* ruthenium aluminum boride Ru3Al2B2 (space group Cmmm), (100) face, film 6.0 angstroms in thickness: PBEsol+DMFT highest long-lived on-site d-electron moment in the paramagnetic (PM) phase 0.263 μ_B, largest instantaneous d-shell magnetic moment 1.495 μ_B, quasiparticle mass enhancement 1.221
* Sc-Rh-In compound Sc3Rh2In3 (space group P-62m): HISS mean density of states in a window of roughly ±0.4 eV centred on E_F 0.438 states/eV per atom
* BaSiTe3 (space group P-1), (100) face, film 11.3 angstroms in thickness: HSE06 electron affinity 3.29 eV
* Na3Sr3La3OF17 (space group P1): vdW-DF-cx largest on-site spin moment 0.857 μ_B
* silver lead bromide Ag2PbBr4 (space group C2/m), (110) face, film 4.2 angstroms in thickness: r2SCAN surface energy per unit area 0.24 J m-2
* AgCu3 (space group Imma), (001) surface, 22.1 Å film: r2SCAN electron work function 4.32 eV
* magnesium molybdenum nitride MgMoN2 (space group P63/mmc), Sr on the Mg site, 1 in every 8 substituted: HSE06 substitution energy E_sub 2.82 eV
* GeSi2 (space group P21/m): HISS calculated direct band gap 1.486 eV
* calcium yttrium copper telluride CaYCuTe3 (space group P21/m): r²SCAN+rVV10+SOC (remark: doubtful: it includes the strain energy of another functional's geometry) formation enthalpy -1.34 eV atom⁻¹
* zirconium niobium carbide ZrNb3C3 (space group R3m): r2SCAN mean density of states in a window of roughly ±0.2 eV centred on E_F 0.648 states/eV per atom
* indium telluride InTe (space group R-3m), isolated sheet, 1L nanosheet: HSE06+BSE lowest direct exciton binding energy 0.430 eV
* WMoSSe3 (space group P21/m), isolated sheet, 1L nanosheet: TM direction-averaged hole mass m_h (harmonic mean) 0.526 m_e
* Sc2SbSe (space group Pnma): PET-OMat-S (machine-learned potential) G_VRH 40.75 GPa, isotropic Young's modulus in the Voigt–Reuss–Hill (VRH) scheme 102.3 GPa, polycrystalline Poisson's ratio ν (Hill average) 0.256, longitudinal sound velocity v_l (polycrystalline) 4.928 km/s, transverse elastic wave velocity in the polycrystal 2.824 km/s, Debye temperature (elastic) 325.6 K
* Au-Mg compound Au3Mg4 (space group Fmmm): LDA mean density of states in a window of roughly ±0.4 eV centred on E_F 0.321 states/eV per atom
* copper tantalum oxide CuTa2O6 (space group Imm2): PBEsol magnetization M 0.11 μB/atom
* indium aluminum selenide InAlSe2 (space group P-1), (010) face, film 15.1 angstroms in thickness: PBEsol calculated band gap 0.94 eV
* Fr4ClBr3 (space group Pm-3m), neutral native Br interstitial, 32 atoms per supercell: r2SCAN total spin magnetic moment of the cell 1 μ_B, largest on-site spin moment 0.444 μ_B
* hafnium zirconium oxide Hf5ZrO2 (space group C2): SG4 mean density of states in a window of roughly ±0.4 eV centred on E_F 0.572 states/eV per atom, alloy formation enthalpy from the P6322 parent compounds Zr3O and Hf3O 0.023 meV/atom
* Sr2CuSi2O7 (space group P-421m), La substituting for Sr, 1 in 8: HSE06 calculated energy of the lowest unoccupied state relative to the highest occupied state 0.097 eV, total spin magnetic moment of the cell 3 μ_B, largest on-site spin moment 0.779 μ_B
* InGa4P5 (space group R3m), (11-20) surface, 7.8 Å film: r2SCAN calculated band gap 1.50 eV
* lanthanum scandium nickel sulfide LaScNiS3 (space group P21/m), P on the S site (4-fold site), 1 in every 12 substituted: LDA (remark: doubtful) total spin magnetic moment of the cell 0.472 μ_B, largest on-site spin moment 0.107 μ_B
* scandium selenide Sc3Se (space group Cmcm), (001) face, film 4.2 angstroms in thickness: vdW-DF3-opt2 electron work function 3.36 eV
* strontium manganese antimonide SrMnSb2 (space group P4/nmm): LDA (remark: not the ground state) mean density of states in a window of roughly ±0.2 eV centred on E_F 0.793 states/eV per atom, spin polarization near the Fermi level -9.45 %, largest on-site spin moment 2.912 μ_B; vs measured: SrMnSb2 (orthorhombic Pnma): ordered moment 4 μB (single crystal, for Mn, 80 K, single-crystal neutron diffraction)
* Nb3Si2 (space group P4/mbm), Li substituting for Si, 12.5% Li: r²SCAN+SOC mean density of states in a window of roughly ±0.4 eV centred on E_F 0.447 states/eV per atom